{"formula": "cubic Hg3S2F2", "sg": "I213", "xc": "GW (G₀W₀@HSE06)", "calculated band gap [eV]": 3.91}
{"formula": "NdTe2", "sg": "P4/nmm", "experimental value": "band gap 0.48 eV", "xc": "r2SCAN+rVV10", "remark": "4f levels left out", "calculated band gap [eV]": 0.00}
{"formula": "monoclinic V5Te4", "sg": "C2/m", "xc": "DFT (r2SCAN)", "calculated band gap [eV]": 0.00}
{"formula": "CuAlTe2", "sg": "I-42d", "experimental value": "band gap 2.06 eV", "xc": "hybrid DFT (HSE06)", "calculated band gap [eV]": 2.20}
{"formula": "triclinic C3H5NS2", "sg": "P-1", "xc": "hybrid DFT (HSE06)", "calculated band gap [eV]": 3.82}
{"formula": "hexagonal CaHgSn", "sg": "P63mc", "xc": "r2SCAN+rVV10", "calculated band gap [eV]": 0.00}
{"formula": "IrSbSe4", "sg": "Pnma", "xc": "vdW-DF-cx", "calculated band gap [eV]": 0.00}
{"formula": "rhombohedral KLaO2", "sg": "R-3m", "xc": "hybrid DFT (HSE06)", "calculated band gap [eV]": 5.24}
{"formula": "AgGaTeSe", "sg": "I212121", "xc": "hybrid DFT (HSE06)", "calculated band gap [eV]": 1.32}
{"formula": "orthorhombic AgCuS", "sg": "Pnma", "experimental value": "AgCuS (room-temperature orthorhombic (beta), Cmc21): band gap 1.25 eV (powder, 300 K, diffuse reflectance)", "xc": "HSE06+D3", "calculated band gap [eV]": 1.46}
{"formula": "rhombohedral Ba3Ti4O9", "sg": "R-3m", "xc": "hybrid DFT (HSE06)", "calculated band gap [eV]": 1.61}
{"formula": "Cu2TcI6", "sg": "R-3", "xc": "hybrid DFT (HSE06)", "calculated band gap [eV]": 1.25}
{"formula": "monoclinic In3AlN4", "sg": "Cm", "xc": "GW (G₀W₀@HSE06)", "calculated band gap [eV]": 1.82}
{"formula": "C4HN5", "sg": "P21/c", "xc": "evGW0", "calculated band gap [eV]": 7.29}
{"formula": "LiFeP", "sg": "P4/nmm", "case": "no spin", "xc": "DFT (r2SCAN)", "calculated band gap [eV]": 0.00}
{"formula": "monoclinic BaPtI6", "sg": "C2/c", "xc": "GW (G₀W₀@HSE06)", "calculated band gap [eV]": 2.30}